Q: What does DFT-r2SCAN give for C₂N₂S₂Sr in C2/c?
A: The volume is 19 Å³/atom.
When it is measured, the volume is 19.12 Å³/atom (diffraction).

Q: What does r2SCAN+rVV10 give for the (10-13) surface of CsK3 in P63/mmc?
A: The surface energy is 0.1 J/m2.

Task: estimate the DFT-r2SCAN result for Pt3Ga5Ge in C2/c.
Answer: density 10.61 g/cm³, energy above competing phases 4 meV/atom, cohesive energy 4.48 eV/atom and states at Fermi level 0.40 per eV per atom

Q: What does DFT-r2SCAN give for BaSrAuSi3 in Fmmm?
A: The bulk modulus is 66 GPa.